Calculated properties

With HSE06, we obtain for monoclinic AuGaZr (space group C2/m) a calculated energy band gap of 0.00 eV.
With DD-RSH-CAM, we obtain for half-Heusler IrSbTi (space group F-43m) (uniaxially strained by -1.2% along [110]) a calculated minimum vertical band gap of 2.348 eV. When unstrained IrSbTi (F-43m) is measured, the smallest direct gap is 2.4 eV (powder, diffuse reflectance).
Calculations on monoclinic LaNi4Y3 (space group Cm) with HSEsol yield an average DOS within approximately ±0.4 eV of the Fermi level of 0.537 states/eV per atom and a mixing energy relative to LaNi and YNi in the Cmcm structure of 4.853 meV/atom.
With r2SCAN, we obtain for CaZnAl (space group P-62m) an electrical resistivity at 300 K of 20.9 μΩ·cm.
With HISS+SOC, we obtain for L10 PdCu (space group P4/mmm) (remark: without LO-TO splitting) a highest-frequency Γ mode without LO–TO splitting of 211 1/cm.
Calculations on Ga5P2As2Sb (space group Imm2) with r2SCAN+D4 (remark: doubtful: it includes the strain energy of another functional's geometry) yield a formation energy per atom of -0.39 eV atom⁻¹.
Calculations on tetragonal As2Be2Sr (space group I4/mmm) with HSE06 yield a calculated energy band gap of 1.26 eV.
With MS-B86bl, we obtain for BaPb3-type yttrium trialuminide a mean atomic volume of 19.6 Å3/atom.